Simulation summary

Fr2NaAlCl6 (Fm-3m), (110) surface, 10.9 Å film
functional: PBEsol
theoretical smallest valence-to-conduction band gap at the same k-point: 3.702 eV

Na5Cl4Br (110) surface (No. 12), 3.8 Å thick layer
functional: HISS
theoretical smallest valence-to-conduction band gap at the same k-point: 5.890 eV

PbF3 (001) surface (No. 225), 18.0 Å thick layer
functional: r2SCAN
theoretical smallest valence-to-conduction band gap at the same k-point: 2.949 eV

TaInOBr4 (No. 5), sheet, 1L nanosheet
functional: HSEsol+SOC
theoretical smallest valence-to-conduction band gap at the same k-point: 1.968 eV
directional harmonic mean hole mass ⟨1/mh*⟩⁻¹: 0.463 mₑ

Ca4N2BrI (No. 166)
functional: rev-vdW-DF2
theoretical smallest valence-to-conduction band gap at the same k-point: 2.488 eV

BaPdO3 (P63mc)
functional: r²SCAN+rVV10
theoretical smallest valence-to-conduction band gap at the same k-point: 2.085 eV

Ba2MgAs2 (Cmc21), (100) surface, 4.5 Å film
functional: PBEsol
theoretical smallest valence-to-conduction band gap at the same k-point: 1.053 eV

wurtzite AlP (P63mc), (11-20) surface, 3.9 Å film
functional: HSE06@PBE
theoretical smallest valence-to-conduction band gap at the same k-point: 3.289 eV
experiment: bulk AlP (F-43m): smallest direct gap = 3.6 eV (298 K)

SrS3 (strontium trisulfide) (No. 113), (100) surface, 13.3 Å thick layer
functional: HSE06
theoretical smallest valence-to-conduction band gap at the same k-point: 2.454 eV

Ga2SSeTe (010) surface (No. 9), 6.9 Å thick layer
functional: HSE06
theoretical smallest valence-to-conduction band gap at the same k-point: 1.977 eV

Zn2SrK2S4 (010) surface (No. 12), 8.0 Å thick layer
functional: r2SCAN
theoretical smallest valence-to-conduction band gap at the same k-point: 1.890 eV

Mg2SrAs2 (10-11) surface (No. 164), 13.5 Å thick layer
functional: HSE06
theoretical smallest valence-to-conduction band gap at the same k-point: 2.170 eV

Pb2CdSeTe2 (P3m1), (11-20) surface, 8.7 Å film
functional: r2SCAN
theoretical smallest valence-to-conduction band gap at the same k-point: 1.506 eV

Cu2SnS3 (dicopper tin trisulfide) (No. 36), (100) surface, 11.4 Å thick layer
functional: PBEsol
theoretical smallest valence-to-conduction band gap at the same k-point: 0.263 eV

InGaTe3 (P21/c), (001) surface, 11.0 Å film
functional: MS1
theoretical smallest valence-to-conduction band gap at the same k-point: 1.100 eV

GaRbSbH (11-20) surface (No. 156), 4.4 Å thick layer
functional: PBEsol
theoretical smallest valence-to-conduction band gap at the same k-point: 1.407 eV

Pb2SSe (No. 141)
functional: optB86b-vdW
theoretical smallest valence-to-conduction band gap at the same k-point: 0.366 eV
experiment: PbS0.5Se0.5 (alloy, Fm-3m): band gap = 0.33 eV (300 K)

Al2NP (110) surface (No. 26), 12.0 Å thick layer
functional: HISS
theoretical smallest valence-to-conduction band gap at the same k-point: 2.882 eV

CoNbGe (No. 216)
functional: HISS
theoretical smallest valence-to-conduction band gap at the same k-point: 2.177 eV

Sb3AsS6 (No. 11), sheet, 1L nanosheet
functional: rVV10
theoretical smallest valence-to-conduction band gap at the same k-point: 0.919 eV

In2ZnGeN4 (100) surface (No. 121), 11.9 Å thick layer
functional: HISS
theoretical smallest valence-to-conduction band gap at the same k-point: 0.693 eV

InBiS2 (C2/m), (010) surface, 3.7 Å film
functional: HSE06
theoretical smallest valence-to-conduction band gap at the same k-point: 1.197 eV

CoPTe (100) surface (No. 29), 5.8 Å thick layer
functional: GW (G₀W₀@r²SCAN)
theoretical smallest valence-to-conduction band gap at the same k-point: 0.715 eV

CdSr2Sb2 (No. 36)
functional: LDA
theoretical smallest valence-to-conduction band gap at the same k-point: 0.569 eV